First-principles data

OFR2 gives GaPd$_{2}$ in No. 62 a cell parameter a of 5.499 Å, a b-axis lattice constant of 4.039 Å and a lattice parameter c of 7.773 Å. Measurements on GaPd2 (Pnma) find a = 5.483, b = 4.056, c = 7.786 Å (295 K, diffraction, on the paper's own axes).

PBE+D3 gives ZnTa2O6 in P42/mnm a cell parameter a of 4.765 Å and a lattice parameter c of 9.214 Å.